Simulation summary

At the DFT-HSE06 level, palmierite-type Ba3V2O8 ((0001) in-plane biaxial strain of -1%) shows an average volume per atom of 16 Å³/atom. Experiment gives unstrained Ba3V2O8 (R-3m) a volume of 15.70 Å³/atom (diffraction). At the PET-OMat-S (machine-learned potential) level, Cu2CdGeTe4 (I-42m) shows an average volume per atom of 30 Å³/atom. At the SevenNet-0 (machine-learned potential) level, MnCo (R-3m) (remark: not the ground state) shows an average volume per atom of 10 Å³/atom. According to PET-OMat-S (machine-learned potential), ScBr2I (P63/mmc) has an average volume per atom of 34 Å³/atom. According to PET-OMat-S (machine-learned potential), RhIn3 (P42/mnm) (+1.5% biaxial strain in the (110) plane) has an average volume per atom of 23 Å³/atom. At the DFT-PBEsol level, AgCu6 (R-3m) shows an average volume per atom of 12 Å³/atom. At the DFT-r2SCAN level, zinc-blende CdSe ((110) in-plane biaxial strain of +1.6%) shows an average volume per atom of 29 Å³/atom. In the lab, unstrained CdSe (P63mc) shows a volume of 28.05 Å³/atom (diffraction). According to rVV10, C19Cr2Fe3O19Sb2 (P-1) (under uniaxial strain of -3% in the [010] direction) (remark: doubtful: the cell isn't fully relaxed) has an average volume per atom of 15 Å³/atom. In experiments on unstrained C19Cr2Fe3O19Sb2 (P-1), the volume is 16.67 Å³/atom (293 K, diffraction). At the MACE-MPA-0 (machine-learned potential) level, BaCa5ZrO8 (Immm) shows an average volume per atom of 16 Å³/atom. At the SevenNet-l3i5 (machine-learned potential) level, Zr3TiSb4 (P3m1) shows an average volume per atom of 24 Å³/atom. At the GFN1-xTB (tight binding) level, Ga8As7Sb (I-42m) shows an average volume per atom of 25 Å³/atom. According to PET-MAD-S 1.6 (machine-learned potential), CaMgF4 (Cmcm) has an average volume per atom of 13 Å³/atom. According to HSE06+D3, C14H10N4O4 (P-1) (P = 0.5 GPa) has an average volume per atom of 10 Å³/atom. Measurements on C14H10N4O4 (P-1) at ambient pressure find a volume of 10.53 Å³/atom (298 K, diffraction). According to DFT-PBEsol, Ti6CrSb2 (Amm2) has an average volume per atom of 17 Å³/atom. According to DFT-PBEsol, Ru3Al2Si (Cmmm) (+4.5% biaxial strain in the (100) plane) has an average volume per atom of 14 Å³/atom. At the DFT-r2SCAN level, SrBi2Se6 (P-31m) shows an average volume per atom of 32 Å³/atom.